demicheleite-(I) (BiSI) [Pnma], (010) surface, 8.3 Å film / PBEsol / calculated band gap Eg: 1.9 eV; vs expt.: bulk BiSI (Pnma): band gap = 1.5 eV (powder, room-temperature diffuse reflectance)
trigonal ordered In₀.₅Ga₀.₅Se [P3m1, no. 156], 2D sheet, 2 ML / HSE06+D3(BJ) / calculated band gap Eg: 1.8 eV
Ta₆C₅Si, slab model of the (100) surface, around 10 Å thick, {110} surface in the parent cubic setting / PBEsol / calculated band gap Eg: 0.0 eV
monoclinic CoIrCl₆ [C2, no. 5], 2D sheet, thickness 1 layer / HSE06 / calculated band gap Eg: 2.6 eV
rhombohedral Zn₂AsBr [R3m, no. 160], (112̄0) surface plane, film thickness 6.1 Å / HSE06 / calculated band gap Eg: 2.3 eV
Al5P3N2 [R3m] / HSE06 / calculated band gap Eg: 0.7 eV
PtSTe, 2D sheet / HSE06@PBE / calculated band gap Eg: 1.4 eV
Na2LiSb [P63mc] / B3LYP / calculated band gap Eg: 2.0 eV
NbO2 [P63/mmc], sheet, 1 layer / PBE+D3(BJ) / calculated band gap Eg: 0.0 eV; vs expt.: bulk NbO2 (I41/a): band gap = 0.88 eV
tetragonal ordered AgAl₀.₅Ga₀.₅Se₂ [I4̄, no. 82] / PBEsol / calculated band gap Eg: 0.6 eV
rhombohedral MgPbSeTe [R3m, no. 160], (112̄0) surface plane, film thickness 4.3 Å / GLLB-SC / calculated band gap Eg: 3.6 eV
GaF3 [R-3c] / PBE0 / calculated band gap Eg: 7.8 eV; vs expt.: band gap = 9.8 eV
Cd3SeTe2 [I-4m2], (100) surface, 4.5 Å film / GLLB-SC / calculated band gap Eg: 3.1 eV
3R-WS₂ [R3m, no. 160] / rev-vdW-DF2 / calculated band gap Eg: 1.0 eV; vs expt.: optical gap = 2.07 eV (3R)
cubic Ge₃N₄ [I4̄3d, no. 220] / PBEsol / calculated band gap Eg: 1.8 eV
monoclinic Na₂ZnSnO₄ [C2/m, no. 12] / PBE0@PBE / calculated band gap Eg: 4.0 eV
L12 TaIr₃ [Pm3̄m, no. 221], (1 1 1) surface plane, film thickness 6.8 Å / r2SCAN / calculated band gap Eg: 0.0 eV
tetragonal ordered PbZr₀.₅Ti₀.₅O₃ [P4mm, no. 99] / AM05 / calculated band gap Eg: 2.4 eV
m-HfO₂, (0 0 1) surface plane, film thickness 5.2 Å / optB88-vdW / calculated band gap Eg: 4.2 eV; vs expt.: bulk HfO2 (monoclinic, P21/c): band gap = 5.8 eV
ZrTaSnSe₆, 2D sheet / PBEsol / calculated band gap Eg: 0.0 eV
trigonal CdHgZnS₃ [P3m1, no. 156], (112̄0) surface plane, film thickness 8.2 Å / HSE06@PBE / calculated band gap Eg: 2.3 eV
rhombohedral AgBiPI [R3m, no. 160], (112̄0) surface plane, film thickness 4.1 Å / HSE06 / calculated band gap Eg: 1.3 eV
Hg, slab model of the (101) surface, approximately 12 Å thick / PBEsol+SOC / calculated band gap Eg: 0.0 eV
SiGe₅P₆, 2D sheet / PBE / calculated band gap Eg: 1.6 eV
cubic SrF₂, (1 1 0) surface plane, film thickness 10.2 Å / PBE0@PBE / calculated band gap Eg: 8.2 eV
cubic Ba₆N₂BiAs [Fm3̄m, no. 225] / PBEsol / calculated band gap Eg: 0.0 eV
tetragonal BaMn₂P₂ [I4/mmm, no. 139], (1 0 1) surface plane, film thickness 3.6 Å / PBE / calculated band gap Eg: 0.0 eV
monoclinic InBAl₂N₄ [Pm, no. 6] / HSE06@PBE / calculated band gap Eg: 3.5 eV
In2NAs [Pmn21], (100) surface, 3.9 Å film / HSE06 / calculated band gap Eg: 2.4 eV
Na2H6SnO6 [R-3], sheet, 1 layer / r²SCAN+D3(BJ) / calculated band gap Eg: 4.6 eV
CoAl, slab model of the (110) surface, thickness of about 8 Å, with substitution of the outermost Al by Ru / PBEsol / calculated band gap Eg: 0.0 eV
hexagonal Hf₃Fe₃Pb₂Ge [P6̄, no. 174] / PBE / calculated band gap Eg: 0.0 eV